Formula & Symmetry & Case & lab value & Theory & Remark & Result \\
\hline
TaNbSe8 & P422 & - & - & PBEsol & - & N(E) within ~0.2 eV of E$_{F}$ 0.260 states/eV per atom \\
ordered Al$_{0.875}$Ga$_{0.125}$As & Pm & - & - & LDA & - & mean Al-site bond distance (CN = 4) 2.443 angstrom \\
Al2PSb & R3m & -1% biaxial strain in the (0001) plane & - & PET-OMat-S (machine-learned potential) & without LO-TO splitting & highest-frequency Γ mode without LO–TO splitting 406 cm⁻¹ \\
ZnSnO$_{2}$ & P3m1 & - & - & MACE-MPA-0+D3(BJ) (machine-learned potential) & - & lowest zone-center optical phonon frequency (negative if imaginary) -32.05 cm⁻¹ \\
NaCuO & I4/mmm & - & - & PBEsol+U & - & calculated band gap 1.58 eV \\
Ge$_{2}$Sc$_{2}$Te$_{5}$ & R3m & - & - & LDA & - & N(E) within ~0.2 eV of E$_{F}$ 0.202 states/eV per atom \\
6R-PbI2 & R-3m & - & PbI2 (2H, P-3m1): band gap = 2.55 eV (series limit of Wannier exciton lines, optical absorption) & GW (G0W0 from PBE) & - & calculated band gap 3.02 eV \\
Au$_{2}$S & Pn$\bar{3}$m & at 3 GPa & - & PBEsol & - & lowest zone-center optical phonon frequency (negative if imaginary) 11.05 cm⁻¹ \\
GeTiO$_{3}$ & Pm$\bar{3}$m & - & - & HSE06 & - & calculated E$_{g}$^dir 3.176 eV \\
NbScPb$_{2}$O$_{6}$ & Pmm2 & - & NbScPb2O6 (alloy, Pm-3m): band gap = 3.2 eV (optical absorption edge) & LDA & - & calculated band gap 2.25 eV \\
NbFeBa$_{2}$O$_{6}$ & Amm2 & magnetic moments reversed on every other (100) plane & - & HSE06 & - & largest atomic spin magnetic moment 4.041 μ_B \\
TiZrBa$_{2}$O$_{6}$ & Fm$\bar{3}$m & (001) plane strained biaxially by -1% & - & PET-OMat-S (machine-learned potential) & - & strain energy 2.810 meV/atom; average in-plane stress (tensile positive) -3.244 GPa \\
hexagonal NbB$_{2}$ & - & - & - & PBE & - & N(E) within ~0.2 eV of E$_{F}$ 0.341 states/eV per atom; mean magnitude of the group velocity on the Fermi surface 8.166 10⁵ m/s \\
WAl & Cmmm & - & - & r²SCAN & - & lowest zone-center optical phonon frequency (negative if imaginary) 62.05 cm⁻¹ \\
SnZrS$_{4}$ & - & ultrathin sheet, cell parameters taken from TiSnS$_{4}$ & - & RPBE & - & conduction band minimum below the vacuum level 6.07 eV \\
TaPb$_{2}$ScO$_{6}$ & Amm2 & uniaxial strain ε = -1% along [001] & - & LDA & - & calculated E$_{g}$^dir 2.712 eV \\